Simulation summary

Task: estimate the PBE result for CaAg4As2 [R-3m, no. 166].
Answer: volume 20.3 Å³/atom

Q: What does PBE give for WMoRu6 [P-6m2, no. 187]?
A: The volume is 14.3 Å³/atom.

Task: estimate the r2SCAN result for Zr3Tl [Pm-3n].
Answer: volume 22.5 Å³/atom

Task: estimate the PBEsol result for high quartz (SiO2) (-1.2% equibiaxial strain in (11-20)).
Answer: volume 13.6 Å³/atom
When unstrained SiO2 (P6222) is measured, the volume is 13.23 Å³/atom (diffraction).